{"formula": "ScNbO4", "sg": "P-4m2", "xc": "GW (G0W0 from PBE)", "calculated minimum direct energy gap [eV]": 3.284, "experimental value": "ScNbO4 (monoclinic wolframite-type, P2/c): band gap = 4.8 eV (powder, UV-vis diffuse reflectance)"}
{"formula": "ordered Ge₀.₇₅Si₀.₂₅O₂", "sg": "R3̄, rhombohedral", "case": "(0001) in-plane biaxial strain of +2.4%, no out-of-plane cell relaxation", "xc": "HSE06@PBE", "calculated bandgap [eV]": 2.64}
{"formula": "beta-quartz SiO₂", "case": "under biaxial strain of -3% in the (101̄0) plane", "xc": "MACE-MPA-0 (machine-learned potential)", "lowest optical phonon frequency at Γ (imaginary shown as negative) [cm⁻¹]": -113.2}
{"formula": "Lu1 Nb1 O4", "sg": "P2₁, monoclinic", "xc": "DFT-PBE", "ΔH_f [eV/atom]": -3.07}
{"formula": "Cd2 Mn3 O8", "sg": "C2/m, monoclinic", "case": "under biaxial strain of -1.5% in the (010) plane", "xc": "PBEsol+U", "highest spin moment of any atom [μB]": 2.890}
{"formula": "ScSbTe3", "case": "sheet", "xc": "RPBE", "calculated bandgap [eV]": 0.40}
{"formula": "NbMoS3Se", "sg": "P3m1", "xc": "PBE+D3(BJ)", "DOS near E_F (about ±0.2 eV) [states/eV per atom]": 0.453, "orientationally averaged unscreened plasma frequency [eV]": 2.250, "bare in-plane plasma frequency ω_p,ab [eV]": 2.701, "c-axis Drude plasma frequency [eV]": 0.768, "orientationally averaged ρλ figure of merit [10⁻¹⁶ Ω m²]": 27.25, "ab-plane ρ × λ [10⁻¹⁶ Ω m²]": 19.39}
{"formula": "ordered Cd₀.₅Hg₀.₅S", "sg": "R3m, rhombohedral", "case": "uniaxial [112̄0] strain of -0.5%", "xc": "DFT-PBE", "lattice constant c [Å]": 20.63, "mass per unit volume [g/cc]": 5.929, "mean nearest-neighbor separation [Å]": 2.574, "min. Cd–1NN distance [Å]": 2.568, "d_max from Cd to its first coordination shell [Å]": 2.572, "mean transverse normal strain [%]": 0.175}
{"formula": "Li4AgInSn2", "sg": "R-3m", "xc": "PET-OMat-S (machine-learned potential)", "polycrystalline shear modulus in the Voigt-Reuss-Hill approximation [GPa]": 13.35, "VRH Young's modulus [GPa]": 35.77, "single-crystal elastic constant C11 [GPa]": 72.37, "single-crystal elastic constant C12 [GPa]": 25.31, "single-crystal elastic constant C13 [GPa]": 14.16, "single-crystal elastic constant C33 [GPa]": 83.14}
{"formula": "As1 Be1 Cl1 Mn1", "sg": "Cm, monoclinic", "xc": "rev-vdW-DF2", "cell volume per atom [Å^3/atom]": 17.9}
{"formula": "Co2 Pd1", "sg": "I4/mcm, tetragonal", "xc": "PET-OMat-S (machine-learned potential)", "cell volume per atom [Å^3/atom]": 13.7}
{"formula": "Ba1 Nb3 O9 Sr2", "sg": "P4/mmm, tetragonal", "xc": "MACE-MPA-0 (machine-learned potential)", "remark": "without LO-TO splitting", "highest phonon wavenumber at q = 0 (without LO–TO splitting) [cm⁻¹]": 560}
{"formula": "MoMnNi2", "sg": "Pmmm", "xc": "DFT-PBEsol", "remark": "not the ground state", "cell volume per atom [Å^3/atom]": 11.8}
{"formula": "CaMnZn", "sg": "P4/nmm", "xc": "PET-OMat-S (machine-learned potential)", "remark": "without LO-TO splitting", "highest phonon wavenumber at q = 0 (without LO–TO splitting) [cm⁻¹]": 193}
{"formula": "Al4 In4 N5 P3", "sg": "Pm, monoclinic", "xc": "DFT-PBE", "cell volume per atom [Å^3/atom]": 16.7}
{"formula": "C1 Si7", "sg": "P3m1, trigonal", "xc": "DFT-PBEsol", "remark": "without LO-TO splitting", "highest phonon wavenumber at q = 0 (without LO–TO splitting) [cm⁻¹]": 711}
{"formula": "Hf1 O7 Ru1 Sr3", "sg": "I4mm, tetragonal", "case": "under biaxial strain of +1.6% in the (001) plane", "xc": "MACE-MPA-0 (machine-learned potential)", "E(ε) − E(0) [meV/atom]": 5.226, "average in-plane stress (tensile positive) [GPa]": 3.565}
{"formula": "PtCuAl3", "sg": "I4mm", "xc": "DFT-r2SCAN", "DOS near E_F (about ±0.2 eV) [states/eV per atom]": 0.278}
{"formula": "Mg5S3Se2", "sg": "R3m", "xc": "PET-OMat-S (machine-learned potential)", "lowest optical phonon frequency at Γ (imaginary shown as negative) [cm⁻¹]": 39.59}
{"formula": "Bi4 I1 O4 P1", "sg": "C2/m, monoclinic", "xc": "r2SCAN+rVV10", "calculated bandgap [eV]": 0.72}
{"formula": "Bi2 Cl1 Lu1 O4", "sg": "P4/mmm, tetragonal", "case": "under biaxial strain of -1% in the (001) plane", "xc": "PET-OMat-S+D3(BJ) (machine-learned potential)", "E(ε) − E(0) [meV/atom]": 2.599, "average in-plane stress (tensile positive) [GPa]": -2.617}
{"formula": "ScInAlN3", "sg": "I4mm", "case": "+1% uniaxial strain along [110]", "xc": "DFT-PBEsol", "cell volume per atom [Å^3/atom]": 10.9}
{"formula": "ordered Ba₀.₅Sr₀.₅O", "sg": "R3̄m, rhombohedral", "case": "+1.5% [0001]/[112̄0] shear strain", "xc": "PET-MAD-S 1.6 (machine-learned potential)", "E(ε) − E(0) [meV/atom]": 0.734, "shear stress component [GPa]": 0.795}
{"formula": "Ge5SiN8", "sg": "F-43m", "case": "+1.5% uniaxial strain along [001], other dimensions held", "xc": "DFT-PBE", "E(ε) − E(0) [meV/atom]": 2.505, "σ (uniaxial, tension positive) [GPa]": 5.402}